Calculations on the (100) face of GaAlSb₂ (Pmn2₁, No. 31) (film thickness 17.3 Å) with HSE06 yield a calculated band gap of 1.27 eV. Calculations on the (100) face of Ni₂HfGe₂ (I4/mmm, No. 139) (film thickness 3.8 Å) with r2SCAN yield a density of states within about 0.2 eV of the Fermi level of 0.619 states/eV per atom. With PBEsol, we obtain for Ta8Pt (Fmmm) a bulk modulus of 221 GPa. Calculations on the (100) face of Ca₂Pd₃Sb₂ (C2/m, No. 12) (film thickness 5.0 Å) with r2SCAN+SOC yield a work function of 3.72 eV. With r2SCAN, we obtain for a v_Al⁰ center in GaAl₂As₂Sb (Imm2, No. 44) (30 atoms per supercell, pure elements as reference) a defect formation energy of 3.89 eV. With r2SCAN, we obtain for the (100) surface of SrGaAlS4 (P4/nbm) (11.0 Å film) a surface energy of 0.30 J/m². Calculations on the (101̄0) face of BaCoO₂ (P3₁21, No. 152) (film thickness 11.5 Å) with MACE-MPA-0 (machine-learned potential) yield a surface energy of 0.81 J/m². With PBEsol, we obtain for an In_Ge center (site 12 of 12) in SnGe₁₂Si₃ (Pm, No. 6) (1 in every 24 substituted) (remark: doubtful) a net spin moment of the cell of 0.244 μB and a largest spin moment on one atom of 0.016 μB. Calculations on an In_Sn center in Zr₃Sn (Pm3̄m, No. 221) (1 in every 8 substituted) with PBEsol yield a substitution energy of 0.52 eV. Calculations on a neutral Pb vacancy (site 2 of 3) in Pb3SnSSe3 (R3m) (32-atom cell) with r2SCAN yield a mean outward shift of the defect site's first shell of neighbours of 0.133 Å and a largest shift of a host atom of 0.274 Å. Calculations on a Sn_Pb center (8-fold site) in Th₅Pb₄ (P6₃/mcm, No. 193) (1 in every 16 substituted) with r2SCAN yield a substitution energy of -0.40 eV. With M06-2X, we obtain for chalcopyrite MgSiP₂ (I4̄2d, No. 122) a calculated widest gap near the Fermi level of 3.939 eV and a calculated gap between filled and empty levels of 3.939 eV. Experiment gives it a band gap of 2.2 eV. With r2SCAN, we obtain for the (112̄0) face of In₂Ga₂P₃As (P3m1, No. 156) (film thickness 4.0 Å) an ionization potential of 5.82 eV. Calculations on the (10-10) surface of PtNi3 (R-3m) (4.5 Å film) with r2SCAN+rVV10 yield a net moment of 0.76 μB per atom. Calculations on the (001) face of V₁₁Pt (Immm, No. 71) (film thickness 18.7 Å) with HSE06 (remark: doubtful: it includes the strain energy of another functional's geometry) yield a surface energy of 3.13 J/m². Calculations on a v_Se⁰ center (site 6 of 6) in β-KP₂BiSe₆ (40 atoms per supercell, pure elements as reference) with r2SCAN+rVV10 yield a defect formation energy of 1.22 eV.